Crystal, Space group, System, Method, Remark, Result, measured
LaYLu₂O₆, Pm, uniaxial strain ∥ [100]: +2%, r2SCAN, -, electron effective mass m* 0.63 m_e, -
GeSnSSe, Amm2, at 6 GPa, WC, -, density of states within about 0.2 eV of the Fermi energy 0.022 states/eV per atom, -
CdZnGa₄O₈, F4̄3m, -, PBEsol, without LO-TO splitting, top zone-centre optical mode 737 cm^-1, -
In₅P₂As₂Sb, Imm2, biaxially strained by -3% in the (001) plane, GFN1-xTB (tight binding), -, strain energy 8.758 meV atom⁻¹; half-trace of the in-plane stress tensor (compression negative) -1.676 GPa, -
rock-salt BaS, Fm-3m, -, PBEsol, without LO-TO splitting, top zone-centre optical mode 148 cm^-1, highest zone-centre phonon = 150 cm⁻¹ (infrared reflection TO mode)
Sn₂Ge₂SSe₃, -, "2D sheet, biaxial strain ε∥ = +1%", rev-vdW-DF2, doubtful, valence band maximum below the vacuum level 4.38 eV, -
H₂CdGeO₄, Pm, -, HSE06@PBE, -, calculated minimum direct energy gap 3.240 eV, -
TiSiC2, P63mc, -, PBEsol, doubtful, average ε∞ 15.13; directionally averaged long-wavelength refractive index 3.889, -